Computed values

We ran r2SCAN on CaFe2O6Zr (C2/c, monoclinic) and found that its largest atomic magnetic moment is 3.56 μ_B, its saturation magnetization is 0.00 T and its energy of the lowest non-ferromagnetic order relative to the ferromagnetic state is -252 meV per magnetic atom.
We ran r2SCAN+U+rVV10 on thallium iron trichloride (Cmmm, orthorhombic) and found that its largest atomic magnetic moment is 3.56 μ_B, its saturation magnetization is 0.00 T and its energy of the lowest non-ferromagnetic order relative to the ferromagnetic state is -70 meV per magnetic atom.
When CuMgNi3O5 (C2) is calculated with r2SCAN, the largest atomic magnetic moment is 1.60 μ_B, the saturation magnetization is 0.00 T and the energy of the lowest non-ferromagnetic order relative to the ferromagnetic state is -114 meV per magnetic atom.
When CrSeI (Pmmn) is calculated with r2SCAN (remark: the magnetic order is undecided), the largest atomic magnetic moment is 2.95 μ_B, the saturation magnetization is 0.40 T and the energy of the lowest non-ferromagnetic order relative to the ferromagnetic state is 0.2 meV per magnetic atom.
We ran r2SCAN+rVV10 on CoI4Rb2 (P21/m, monoclinic) and found that its largest atomic magnetic moment is 2.44 μ_B and its saturation magnetization is 0.00 T.
Experimentally, Fe2Zr (Fd-3m) has an ordered moment of 2.11 μB (single crystal, for Fe, 4.2 K, polarized and unpolarized neutron diffraction) and a net moment of 1.15 μB/atom (at 4.2 K, from the saturation magnetisation, on a single crystal). When C14 Fe2Zr (P63/mmc, hexagonal) is calculated with r2SCAN, the largest atomic magnetic moment is 2.63 μ_B, the saturation magnetization is 0.95 T, the abs(P(E_F)) is 14 % and the energy of the lowest non-ferromagnetic order relative to the ferromagnetic state is 84 meV per magnetic atom.
When Fe6LiN2Pd (Immm, orthorhombic) is calculated with r2SCAN, the largest atomic magnetic moment is 3.05 μ_B, the saturation magnetization is 1.76 T, the abs(P(E_F)) is 39 % and the energy of the lowest non-ferromagnetic order relative to the ferromagnetic state is 88.8 meV per magnetic atom.
We ran PBE on Br2Eu4O3 (P-3m1, trigonal) and found that its largest atomic magnetic moment is 6.65 μ_B, its saturation magnetization is 1.62 T, its abs(P(E_F)) is 96 % and its energy of the lowest non-ferromagnetic order relative to the ferromagnetic state is 0.0 meV per magnetic atom.
In experiments on Fe3RhN (Pm-3m), the net moment is 1.66 μB/atom (from the saturation magnetisation). When antiperovskite Fe3RhN (Pm-3m) is calculated with r2SCAN, the largest atomic magnetic moment is 2.74 μ_B, the saturation magnetization is 1.98 T, the abs(P(E_F)) is 78 % and the energy of the lowest non-ferromagnetic order relative to the ferromagnetic state is 87 meV per magnetic atom.
When TiMoBr2Cl4 (C2/m) is calculated with r2SCAN+U+rVV10, the largest atomic magnetic moment is 2.15 μ_B, the saturation magnetization is 0.00 T and the energy of the lowest non-ferromagnetic order relative to the ferromagnetic state is -13 meV per magnetic atom.
When Cl6Cs2FeMn (C2/m, monoclinic) is calculated with r2SCAN+rVV10, the largest atomic magnetic moment is 4.38 μ_B, the saturation magnetization is 0.22 T and the energy of the lowest non-ferromagnetic order relative to the ferromagnetic state is -43.3 meV per magnetic atom.
When CsFeP2Zn (P21/c, monoclinic) is calculated with PBE, the largest atomic magnetic moment is 2.53 μ_B, the saturation magnetization is 0.00 T and the energy of the lowest non-ferromagnetic order relative to the ferromagnetic state is -274 meV per magnetic atom.
We ran r2SCAN+U on MnBO3 (R-3) and found that its largest atomic magnetic moment is 4.21 μ_B, its saturation magnetization is 1.02 T and its energy of the lowest non-ferromagnetic order relative to the ferromagnetic state is 17.6 meV per magnetic atom.
When RbTi2OTe2 (P4/mmm) is calculated with r2SCAN+rVV10, the largest atomic magnetic moment is 0.65 μ_B, the saturation magnetization is 0.00 T, the abs(P(E_F)) is 0.0 % and the energy of the lowest non-ferromagnetic order relative to the ferromagnetic state is -43 meV per magnetic atom.
We ran r2SCAN on Ca2LaGe2Si2 (P-4m2) and found that its largest atomic magnetic moment is 0.03 μ_B, its saturation magnetization is 0.02 T and its abs(P(E_F)) is 11 %.
We ran r2SCAN on CoCs3S3 (C2/m, monoclinic) and found that its largest atomic magnetic moment is 2.57 μ_B, its saturation magnetization is 0.00 T and its energy of the lowest non-ferromagnetic order relative to the ferromagnetic state is -8 meV per magnetic atom.